formula, space group, system, functional, result, measured
trigonal Hf3In2N4, P-3m1, -, r²SCAN, volume 15.1 Å³ per atom, -
magnesium scandium selenide spinel, -, -, HSE06, calculated least direct gap 2.02 eV; calculated band gap with spin-orbit coupling 1.86 eV, "optical gap = 2.3 eV (a weak edge, below a stronger one near 2.8 eV, at 295 K, from a Tauc plot of absorption, on a powder)"
rhombohedral Zr6Sc4KC9F2, R-3m, -, r²SCAN+rVV10, share of the equilibrium shape on its main form of face 59 %; elongation of the equilibrium shape 1; formation energy of a 5 nm particle -1.131 eV per atom, -
orthorhombic Sc4SiS2, Cmcm, -, r²SCAN, volume 19.3 Å³ per atom, -
triclinic ZrInAgF8, P-1, -, HSE06, energy of formation -2.93 eV per atom, -
orthorhombic RbB4CN3, Cmcm, start: r²SCAN, G0W0 from r²SCAN, least direct gap by G0W0 from r2SCAN 2.88 eV; excess of the least direct gap over the band gap by G0W0 from r2SCAN 0.00 eV, -
tetragonal Na4Al3Ge3O14N, P-4, -, "derived from HSE06, and from the study of self-trapping (r²SCAN, with the carrier's self-interaction removed), with any spin-orbit correction", "calculated band gap, with any spin-orbit shift, less the depth of the self-trapped hole's level 1.22 eV", -
Hf2O2SeS, P21, -, r²SCAN, bulk modulus 145 GPa, -
Zr2(CN2)N2, Immm, -, r²SCAN, energy of formation -1.26 eV per atom, -
rhombohedral Li12Ge2S5, R-3m, -, r²SCANh, calculated band gap 1.30 eV, -
Nb13Co11Ge12, Pm, compare: mixture, RPBE, band gap in RPBE 0.00 eV, -
cubic CuLiTe, F-43m, -, r²SCAN+rVV10, net moment 0.00 μB per atom, -
orthorhombic vanadium dioxide fluoride, Pcca, -, HSE06, calculated least direct gap 2.73 eV, -
Sr3CdO4, Pm-3m, -, HSE06, energy of formation -2.30 eV per atom, -
hexagonal Co3GeSi2, P6/mmm, -, r²SCAN, density 6.73 g/cm³; energy above competing phases 98 meV/atom; cohesive energy 4.80 eV/atom; states at Fermi level 0.29 per eV per atom, -
rhombohedral Ta7Hf9N24, R-3, (0001) slab, r²SCAN, surface energy 1.27 J/m², -